fluorite-type PtGa<sub>2</sub>, uniaxially strained by +2% along [001], zero transverse strain | PBEsol | bulk resistivity at room temperature: 11.7 μΩ·cm; vs expt.: unstrained PtGa2 (Fm-3m): resistivity = 19.05 μΩ cm (single crystal, 293 K, four-probe)
Ca-Zr-Ir compound CaZr<sub>2</sub>Ir<sub>2</sub> (space group No. 139) | PET-OMAD-S (machine-learned potential) | heat of formation: -0.66 eV atom⁻¹
TaNb<sub>4</sub>CN<sub>4</sub> (space group No. 156) | WC | density of states within about 0.2 eV of the Fermi energy: 0.308 states/eV per atom
RbSiH<sub>2</sub> (space group No. 5) | LDA | calculated minimum direct energy gap: 2.190 eV
WVGe<sub>2</sub>Si<sub>2</sub> (space group No. 38) | r²SCAN | density of states within about 0.2 eV of the Fermi energy: 0.329 states/eV per atom | isotropically averaged Drude plasma energy: 3.790 eV | product of resistivity and electron mean free path, averaged over directions: 17.09 10⁻¹⁶ Ω m²
KYRuH6 (space group F-43m) | revTPSS | effective mass of electrons: 0.76 m_0
Ti-Nb-Al compound TiNb<sub>2</sub>Al<sub>9</sub> (space group No. 69), under 10 GPa | r²SCAN | minimum optical phonon frequency ω<sub>min</sub> at the Γ point (imaginary modes negative): 140.2 cm⁻¹
Sc2Hf2O5Se2 (space group I4/mmm) | PBEsol | heat of formation: -2.90 eV atom⁻¹
Bi2ScInO (space group P4/mmm) | HSE06 | minimum optical phonon frequency ω<sub>min</sub> at the Γ point (imaginary modes negative): -29.67 cm⁻¹
Cs2LiInCl6 (space group P-3m1), -0.75% uniaxial strain along [1-100] | HSE06 | average volume per atom: 30.0 Å³ per atom; vs expt.: unstrained Cs2LiInCl6 (R-3m): volume = 28.02 Å³/atom (diffraction)
calcium titanium antimonide (CaTiSb<sub>2</sub>) (space group No. 160) | HSE06 (remark: without LO-TO splitting) | top zone-centre optical mode: 241 cm⁻¹
ordered Sn<sub>0.125</sub>Ge<sub>0.125</sub>Si<sub>0.75</sub> (space group No. 25) | PBEsol | minimum optical phonon frequency ω<sub>min</sub> at the Γ point (imaginary modes negative): 68.52 cm⁻¹
Sc-Cu-In compound Sc<sub>2</sub>Cu<sub>3</sub>In<sub>2</sub> (space group No. 166) | LDA | density of states within about 0.2 eV of the Fermi energy: 0.635 states/eV per atom
B19 MoPt | LDA | density of states within about 0.2 eV of the Fermi energy: 0.704 states/eV per atom | average band velocity magnitude at E<sub>F</sub>: 3.840 10⁵ m/s
Ag<sub>2</sub>ZnGeTe<sub>4</sub> (space group No. 121) | AM05 | density of states within about 0.2 eV of the Fermi energy: 0.115 states/eV per atom
cerium tin oxide (CeSnO<sub>4</sub>) (space group No. 123) | PBEsol (remark: without LO-TO splitting) | top zone-centre optical mode: 599 cm⁻¹
magnesium beryllium zinc telluride (MgBeZn<sub>2</sub>Te<sub>4</sub>) (space group No. 160) | PET-OMAD-S (machine-learned potential) | C<sub>44</sub>: 17.27 GPa | ν<sub>H</sub>: 0.307 | polycrystalline longitudinal sound velocity: 3.819 km/s | polycrystalline shear wave velocity: 2.016 km/s | elastic Debye temperature θ<sub>D</sub>: 221.7 K
In<sub>2</sub>AlP<sub>2</sub>As (space group No. 8), under 0.5 GPa | HSE06 | calculated electronic band gap: 1.67 eV
Ga<sub>4</sub>NAs<sub>3</sub> (space group No. 25), constrained to the Ga<sub>4</sub>NP<sub>3</sub> lattice | LDA | calculated electronic band gap: 0.00 eV
Sr-Pt-Al compound SrPt<sub>2</sub>Al (space group No. 166) | optB88-vdW | minimum optical phonon frequency ω<sub>min</sub> at the Γ point (imaginary modes negative): 92.09 cm⁻¹
francium potassium bromide (FrK<sub>3</sub>Br<sub>4</sub>) (space group No. 65) | HSE06 | calculated electronic band gap: 5.18 eV
Hf<sub>3</sub>S<sub>2</sub>Se<sub>2</sub>Te<sub>2</sub> (space group No. 156), (0001) in-plane biaxial strain of -2.25% | r2SCAN+D3(BJ) | density of states within about 0.2 eV of the Fermi energy: 0.207 states/eV per atom | E(ε) − E(0): 11.16 meV atom⁻¹ | average in-plane stress (σ<sub>xx</sub> + σ<sub>yy</sub>)/2 (tensile > 0): -3.016 GPa
In<sub>5</sub>N<sub>4</sub>P (space group No. 160), under 20 GPa | LDA | density of states within about 0.2 eV of the Fermi energy: 0.061 states/eV per atom
zinc(II) sulfide (space group No. 156), +2% biaxial strain in (11-20), no Poisson relaxation | r²SCAN | average nearest-neighbor distance: 2.360 angstrom | shortest S nearest-neighbour distance: 2.359 angstrom | d<sub>max</sub> from S to its first coordination shell: 2.375 angstrom